Simulation summary

At the PBE level, trigonal C$_{5}$Si$_{7}$ in P3m1 shows a ρ of 3.015 g/cm3, a mean nearest-neighbour distance of 1.894 angstrom, a lattice parameter a of 2.902 angstrom, a c lattice constant of 19.38 angstrom and an average nearest-neighbor distance at the 4-coordinate C site of 1.795 angstrom. At the PBEsol level, rhombohedral InSbSe$_{3}$ in R3m shows a ΔH$_{f}$ of -0.04 eV atom⁻¹. According to HSE06@PBE, LaYAl2O6 in Imm2 has a computed band gap E$_{g}$ of 6.09 eV. According to LDA, WZ GaAs has a Hill-averaged shear modulus G$_{H}$ of 45.35 GPa, an E$_{Hill}$ of 112.8 GPa, an energy relative to zinc blende of 12.37 meV per atom, a Poisson's ratio (Voigt–Reuss–Hill average) of 0.244 and a H$_{V}$ (empirical estimate) of 6.848 GPa. Measurements on GaAs (F-43m) find a Young's modulus of 119 GPa (single crystal) and a Poisson's ratio of 0.24. Measurements on GaAs (phase not stated) find a shear modulus of 46.6 GPa (isotropic average) and a Knoop hardness of 750 kgf/mm² (single crystal, 25 g indentation load). At the PBE level, elpasolite YNaCs$_{2}$Br$_{6}$ in Fm$\bar{3}$m shows a V/N of 38.0 Å^3/atom. When YNaCs2Br6 (Fm-3m) is measured, the volume is 36.12 Å³/atom (diffraction). According to HSE06@PBE, SrCN2 in R-3m (on the lattice of CaCN2) has a computed E$_{g}$ (direct) of 5.471 eV. According to MACE-MPA-0 (machine-learned potential), tetragonal Cu$_{3}$V$_{13}$ in P4/mmm has a V/N of 13.0 Å^3/atom. At the rSCAN level, a 2D sheet of CdI$_{2}$ shows a CBM effective mass of 0.47 m₀. According to PBE+D3(BJ), ZnInAlO4 in Imma (remark: doubtful: it includes the strain energy of another functional's geometry) has a ΔH$_{f}$ of -2.03 eV atom⁻¹. At the PBEsol level, monoclinic WHfO$_{4}$ in Pc (+3% uniaxial strain along [001]) shows a lattice parameter a of 4.994 angstrom, a b-axis lattice constant of 4.935 angstrom, a c lattice constant of 5.455 angstrom, a ρ of 10.81 g/cm3, a mean nearest-neighbour distance of 2.039 angstrom and a shortest W nearest-neighbour distance of 1.972 angstrom. At the PET-MAD-S 1.6+D3(BJ) (machine-learned potential) level, trigonal ordered W$_{0.5}$Mo$_{0.5}$S$_{1.25}$Se$_{0.75}$ in P3m1 (remark: without LO-TO splitting) shows a highest phonon wavenumber at q = 0 (without LO–TO splitting) of 430 cm⁻¹. At the PET-OMAD-S+D3(BJ) (machine-learned potential) level, monoclinic PtZrSe$_{4}$ in P2/m (at 1.5 GPa) shows a V/N of 20.0 Å^3/atom. At the PBE+U level, hexagonal CrBaSi$_{3}$O$_{9}$ in P$\bar{6}$c2 shows a largest on-site spin moment of 2.070 Bohr magnetons. At the HSE06@PBE level, Mg₃SSeTe in P3m1, trigonal (uniaxial [112̄0] strain of -1%) shows a computed band gap E$_{g}$ of 2.10 eV. At the PBE level, MnPtPd2Co4 in Pmmm shows a magnetic moment of 1.44 μ_B/atom. At the r2SCAN+D3(BJ)-ATM level, hexagonal Al$_{4}$B$_{4}$N$_{4}$As$_{3}$P in P$\bar{6}$m2 (+1.5% biaxial strain in the (0001) plane) shows a lowest zone-centre optic mode frequency (negative when imaginary) of 53.76 cm⁻¹. At the optB88-vdW level, rhombohedral GeS in R3m shows a lowest zone-centre optic mode frequency (negative when imaginary) of 129.0 cm⁻¹. At the PBEsol level, rhombohedral FeBiO$_{3}$ in R3c (-3% uniaxial strain along [1-100], other dimensions held) shows a mean nearest-neighbour distance of 1.997 angstrom, a shortest Bi nearest-neighbour distance of 2.306 angstrom and a first-shell Bi bond distance (max.) of 2.422 angstrom. According to PBE, tetragonal RuTiBa$_{2}$O$_{6}$ in P4/mmm (at 6 GPa) has a change in cell volume of -3.348 %. At the optB88-vdW level, karrooite (MgTi2O5) in Cmcm (remark: doubtful) shows a CBM effective mass of 1.75 m₀. According to WC, orthorhombic Mg$_{3}$AuAg$_{2}$Y$_{3}$ in Amm2 has a computed band gap E$_{g}$ of 0.00 eV. At the PBE+D3(BJ) level, monoclinic SbB$_{7}$N$_{8}$ in Cm shows an average nearest-neighbor distance at the 3-coordinate Sb site of 2.106 angstrom. At the GFN1-xTB (tight binding) level, monoclinic ordered Al$_{0.25}$In$_{0.75}$N in Cm (-0.75% biaxial strain in the (010) plane) shows a V/N of 15.9 Å^3/atom. According to optB88-vdW, HfNbGe2O8 in P-4m2 (at 4.5 GPa) has a DOS near E$_{F}$ (about ±0.4 eV) of 0.175 states/eV per atom. At the WC level, trigonal AsCuS$_{2}$ in P3m1 shows an orientationally averaged effective hole mass (harmonic average) of 0.323 m₀, a Hill-averaged shear modulus G$_{H}$ of 32.99 GPa, an E$_{Hill}$ of 88.30 GPa, an elastic stiffness constant C$_{11}$ of 143.9 GPa and an elastic stiffness constant C$_{12}$ of 56.76 GPa. At the GFN1-xTB (tight binding) level, rhombohedral NiCo$_{2}$RuSi$_{8}$ in R3m (-1% uniaxial strain along [0001]) shows an E(ε) − E(0) of 0.369 meV per atom and a σ (uniaxial, tension positive) of -0.885 GPa. According to LDA, Ni3Sn2Bi2 in Cm (remark: without LO-TO splitting) has a highest phonon wavenumber at q = 0 (without LO–TO splitting) of 223 cm⁻¹. At the r2SCAN+rVV10 level, GeSSe in P3m1 (+0.5% uniaxial strain along [1-100]) shows a computed band gap E$_{g}$ of 0.31 eV. At the PBEsol level, orthorhombic Ir$_{4}$YSrC$_{4}$ in F222 (at 6 GPa) shows a lattice parameter a of 6.389 angstrom, a b-axis lattice constant of 9.237 angstrom, a c lattice constant of 9.284 angstrom, a ρ of 12.04 g/cm3, a mean nearest-neighbour distance of 2.147 angstrom and a shortest Ir nearest-neighbour distance of 1.960 angstrom. According to PBEsol, tetragonal Al$_{2}$LuLaO$_{6}$ in P4/mmm has a computed E$_{g}$ (direct) of 3.575 eV. According to r2SCAN, TiAl in P-6m2 (+3% biaxial strain in the (0001) plane) has a DOS near E$_{F}$ (about ±0.2 eV) of 1.233 states/eV per atom, a mean Fermi speed of 3.058 10⁵ m/s, an E(ε) − E(0) of 16.66 meV per atom and a mean in-plane stress σ$_{∥}$ (positive = tensile) of 5.399 GPa. At the PBE level, CoNiGeSi in P21 (+1% uniaxial strain along [010]) shows a DOS near E$_{F}$ (about ±0.2 eV) of 0.452 states/eV per atom.